Computed values

Calculations on HfSnO4 (Cmmm) with vdW-DF yield a volume per atom of 13.2 Å³ per atom.
With vdW-DF2, we obtain for Mg2SSe (P-4m2) a volume per atom of 26.2 Å³ per atom.
With DFT-LDA, we obtain for cubic Mg2Sn a volume per atom of 24.6 Å³ per atom. In the lab, it shows a volume of 25.73 Å³/atom (diffraction).
Calculations on LiAuS2 (C2/c) with DFT (PBE) yield a volume per atom of 20.3 Å³ per atom.
With SevenNet-0 (machine-learned potential), we obtain for PtNiAl2 (Pmn2_1) ((100) plane strained biaxially by -2%) a volume per atom of 13.8 Å³ per atom.
With DFT (PBEsol), we obtain for Pb2STe (R-3m) a volume per atom of 29.3 Å³ per atom.
With DFT (PBEsol), we obtain for Sr2CrN3 (P-1) a volume per atom of 15.2 Å³ per atom. When it is measured, the volume is 15.60 Å³/atom (173 K, diffraction).
With PET-OMAD-S (machine-learned potential), we obtain for Hf2Zr3O10 (I4/mmm) ((001) plane strained biaxially by -1%) a volume per atom of 10.5 Å³ per atom.
Calculations on Bi3SbTe6 (Pm) (+1.2% axial strain in the [100] direction) with rev-vdW-DF2 yield a volume per atom of 34.5 Å³ per atom.
Calculations on Sn5STe4 (I4/mmm) (-0.75% axial strain in the [001] direction) with PET-OMAD-S (machine-learned potential) yield a volume per atom of 29.3 Å³ per atom.
With DFT-LDA, we obtain for Pb3S2Te (I4/mmm) (-1.5% axial strain in the [001] direction) a volume per atom of 27.2 Å³ per atom.
With DFT-LDA, we obtain for TaSbSe5 (Cmmm) (at 20 gigapascals) a volume per atom of 24.2 Å³ per atom.
Calculations on wurtzite MgTe (P63mc) (+2% uniaxial strain along [1-100]) with r²SCAN+rVV10 yield a volume per atom of 33.6 Å³ per atom. Experimentally, unstrained MgTe (P63mc) has a volume of 33.00 Å³/atom (diffraction).
Calculations on SnGe2Si2 (R3m) (at 1 gigapascals) with DFT (PBE) yield a volume per atom of 24.3 Å³ per atom.
With RPBE, we obtain for Ba2SnRuO6 (Fm-3m) a volume per atom of 14.7 Å³ per atom.
Calculations on InScAl2N4 (Pmm2) with PET-OMAD-S (machine-learned potential) yield a volume per atom of 11.8 Å³ per atom.
With PET-OMat-S (machine-learned potential), we obtain for Cu2PbNP (P4/mmm) a volume per atom of 16.4 Å³ per atom.
Calculations on BaZnVO4 (I4mm) (at 5 gigapascals) with DFT-LDA yield a volume per atom of 12.8 Å³ per atom.
With SevenNet-0 (machine-learned potential), we obtain for InGaSb2 (P4/mmm) a volume per atom of 26.0 Å³ per atom.
Calculations on LaScO3 (I4/mcm) (at 10 gigapascals) with SevenNet-0+D3(BJ) (machine-learned potential) yield a volume per atom of 12.4 Å³ per atom. As measured, LaScO3 (Pnma) at ambient pressure has a volume of 13.31 Å³/atom (diffraction).
With PET-OMAD-S (machine-learned potential), we obtain for InTaO2 (R-3m) a volume per atom of 16.3 Å³ per atom.
With DFT (PBE), we obtain for Zr2NbN3 (Immm) (+2.4% biaxial strain in the (001) plane) a volume per atom of 12.0 Å³ per atom.
With GFN1-xTB (tight binding), we obtain for InAlP2 (P-4m2) ((001) plane strained biaxially by -0.5%) a volume per atom of 23.7 Å³ per atom.
Calculations on WTe2 (Pa-3) with PET-OMat-S (machine-learned potential) yield a volume per atom of 25.3 Å³ per atom.
With PET-OMAD-S (machine-learned potential), we obtain for In2Ga2As3P (P3m1) ((10-10) plane strained biaxially by +2%) a volume per atom of 25.4 Å³ per atom.
Calculations on Fe2Pt3Ni3 (Pmm2) ((001) plane strained biaxially by +1.6%) with EAM (force field) yield a volume per atom of 12.4 Å³ per atom.
With CHGNet 0.3.0 (machine-learned potential), we obtain for Nb5MoN6 (P-6m2) ((0001) plane strained biaxially by -3%) a volume per atom of 10.5 Å³ per atom.
Calculations on W2MoSi6 (C222) ((001) plane strained biaxially by +2%) with PET-OMAD-S (machine-learned potential) yield a volume per atom of 13.6 Å³ per atom.
With PET-OMat-S (machine-learned potential), we obtain for Pb2HfZrO6 (P4/mmm) (at 16 gigapascals) a volume per atom of 13.3 Å³ per atom.
Calculations on SrCaAsI (Pmm2) ((001) plane strained biaxially by -0.5%) with r2SCAN meta-GGA yield a volume per atom of 44.6 Å³ per atom.
With DFT (PBEsol), we obtain for MgZnSi2N4 (P2_1) ((001) plane strained biaxially by -0.75%) a volume per atom of 10.4 Å³ per atom.
Calculations on Co3Ni2Si10 (C2/m) with DFT (PBE) yield a volume per atom of 13.1 Å³ per atom.